First-principles data

| Formula | Space group | Case | Functional | Result | lab value |
|---|---|---|---|---|---|
| IrTiP | P31m | C(P) center (9-fold site), 1 in 9 | r2SCAN | length of lattice vector a 6.171 Å; cell length c 3.822 Å; average of the 9 shortest interatomic distances from the doping site 2.497 Å; relative change in volume per atom 0.177 % | - |
| Al₂BaO₄ | P2₁/m | - | HSE06 | mean atomic volume 12 Å³ per atom | Al2BaO4 (P6322): volume = 14.88 Å³/atom (diffraction) |
| ScTe₃ | Cmcm | - | rVV10 | mean atomic volume 29 Å³ per atom | - |
| LaFeSn3 | I4mm | - | PBEsol | length of lattice vector a 4.654 Å; cell length c 10.74 Å; mass per unit volume 7.865 g/cm^3; average nearest-neighbour interatomic distance 2.619 Å; minimum interatomic distance 2.402 Å | - |